yttrium manganese oxide YMnO₃ (P2₁/m) / r2SCAN+U / atomic volume 11 Å^3/atom; vs expt.: YMnO3 (P63cm): volume 12.52 Å³/atom (200 K, diffraction)